Crystal	Symmetry	Case	Theory	Remark	Result	lab value
InPt4PdSi	P4/mmm, tetragonal	-	r2SCAN	-	ΔE_f -0.64 eV atom⁻¹	-
SnF2	P2_1, monoclinic	-	a learned potential, on a structure that the potential relaxed and DFT didn't	-	mean atomic volume of the structure optimised with a machine-learned potential and not with DFT 19.36 Å³/atom; MLIP formation energy (MLIP-relaxed structure, no DFT relaxation) -2.347 eV atom⁻¹; energy relative to competing phases from a machine-learning potential, on a geometry optimized with the potential but not with DFT 20 meV per atom	SnF2 (C2/c): formation enthalpy = -672.1 kJ/mol, or -2.322 eV per atom (at 298 K, by solution calorimetry); SnF2 (P212121): volume = 18.11 Å³/atom (diffraction)
SrGeS2	P2_1/m, monoclinic	pH: 7	a Pourbaix diagram (r2SCAN, with tabulated energies of ions and oxides)	-	Pourbaix decomposition energy at pH 7 and 1.23 V 5.11 eV atom⁻¹; fraction of atoms, not counting oxygen and hydrogen, that pass into solution or the gas phase at pH 7 and a potential of 1.23 V 100 %; volume ratio of oxygen-containing solid products to the parent phase at pH 7 and 1.23 V 0.0	-
LuCs2F5	Imm2, orthorhombic	-	r2SCAN, of the electrons alone, at long wavelengths	-	index of refraction 1.524; Δn 0.013	-
Tl2Te2Se	Pnma, orthorhombic	-	r2SCAN	-	total magnetic moment per atom 0.00 μ_B/atom	-
ordered Hf0.5Ti0.5F4	Cmmm, orthorhombic	-	rev-vdW-DF2	-	V/N 12.9 Å³/atom	-
Ag2LiIBr2	I-4m2, tetragonal	-	r2SCAN	-	optical dielectric constant calculated with r2SCAN 3.82	-
Pt2Mg2Ca	I4/mmm, tetragonal	-	r2SCAN	-	smallest principal plasma frequency 4.43 eV; ħω_p (largest principal component) 7.01 eV; rms electron velocity at the Fermi level 8.42 10⁵ m/s; ρλ figure of merit 14.6 10⁻¹⁶ Ω m²; ρ × λ (best axis) 9.0 10⁻¹⁶ Ω m²; worst-axis ρλ product 21.1 10⁻¹⁶ Ω m²	-
Ag4Ca4Li4K7	I4/mmm, tetragonal	-	r2SCAN	-	ΔE_f -0.10 eV atom⁻¹	-
BiAgS2	R-3m, rhombohedral	-	HSE06	-	calculated minimum direct energy gap 1.86 eV	-
HfMoTe	P4/nmm	-	r2SCAN+rVV10	-	energy width of the hyperbolic regime 0.10 eV; C* value in CIELAB colour space 1; perceptual lightness L* 76; a* (redness/greenness) 1; CIELAB b* 0.00; minimum plasma energy over polarizations 1.61 eV	-
Al4LaSr	R-3m, rhombohedral	-	PBEsol	-	crystal density 4.15 g/cm3; electronic density of states at the Fermi level N(E_F) 0.48 per eV per atom	-
TlBiS2	R-3m	-	r2SCAN	-	electron effective mass m* 0.21 m₀	-
LiBe2F5	C2/c	-	r2SCAN	-	high-frequency dielectric constant 1.78	-
ScBaTlBr6	P2_1, monoclinic	-	r2SCAN+rVV10	-	V/N 32.2 Å³/atom	-
Al2LiSbO6	R3, rhombohedral	-	r2SCAN	-	electron effective mass m* 0.50 m₀	-
AlBeCo	I4mm, tetragonal	-	r2SCAN	-	crystal density 5.04 g/cm3; cohesive energy 4.36 eV atom⁻¹; electronic density of states at the Fermi level N(E_F) 0.321 per eV per atom	-
ZrGa2	Cmmm	compare: structure	PBEsol	-	E_g (PBEsol) 0.00 eV	-
Li4MgSeS2	I-4m2	-	HSE06	-	calculated minimum direct energy gap 4.16 eV; crystal density 2.25 g/cm3	-
Co2Y2La	R-3m, rhombohedral	-	PBEsol	the magnetic order is undecided	total magnetic moment per atom 0.12 μ_B/atom	-
Tc4W3Zr	Im-3m, cubic	-	PBEsol	-	electron-phonon-coupling-weighted log-average phonon energy 17.3 meV; defect-free London length λ_L 42 nm; clean-limit coherence length 80 nm; superconducting gap variation over the Fermi surface 60 %; twice the first moment of the Eliashberg function α²F(ω) 264 meV²	-
Al2Be2Cu2Co3	I4/mmm, tetragonal	-	r2SCAN	the magnetic order is undecided	largest local moment 0.35 μ_B; magnetization 0.00 T; Fermi-level spin polarization magnitude 0.0 %; lowest energy among non-FM spin configurations, referenced to FM -2 meV per magnetic atom	-
filled skutterudite Os4BaSb12	-	-	PBEsol, at 300 K with vibrations	-	mean atomic volume at T = 300 K from the PBEsol functional with lattice vibrations 24.15 Å³/atom	-
rock-salt HfN	Fm-3m, cubic	-	linear response in r2SCAN	-	r2SCAN electron-phonon coupling strength 0.96	-
ZrAl3-type InPd3	-	-	r2SCAN	-	phonon-limited electrical resistivity at 300 K in the lowest-resistivity direction 8.32 uOhm cm; electrical resistivity anisotropy ratio (max/min) 1.12; electrical resistivity due to phonon scattering at 77 K, calculated with Ziman's formula and the r2SCAN functional 1.61 uOhm cm; phonon-limited (1/ρ)(dρ/dT) at T = 300 K from r2SCAN 0.35 % per K; electron transport lifetime τ_tr at 300 K (Drude model, r2SCAN) 53.9 fs; unscreened plasma frequency ω_p from the r²SCAN functional 3.24 eV	-
Sb2S3	P2_1/m, monoclinic	-	r2SCAN	-	high-frequency dielectric constant 10.69	Sb2S3 (Pnma): electronic permittivity = 7.2 (in the basal plane, 320 K, infrared reflectance)
Rh3Tc4B2C2	Fmmm, orthorhombic	-	r2SCAN	-	ΔE_f 0.04 eV atom⁻¹	-
Nd2Ti2O7	P21/c	-	r2SCAN	-	V/N 12.4 Å³/atom	Nd2Ti2O7 (P21): volume = 12.26 Å³/atom (293 K, diffraction)
CoY2Ca	R3m, rhombohedral	-	r2SCAN	-	V/N 30.0 Å³/atom	-
alpha-PbAlO4B	-	-	r2SCAN	-	total magnetic moment per atom 0.00 μ_B/atom	-
GeP2	I-42m	-	HSE06	-	calculated minimum direct energy gap 2.35 eV	-
CdMg2	I4/mmm, tetragonal	-	r2SCAN	-	total magnetic moment per atom 0.00 μ_B/atom	-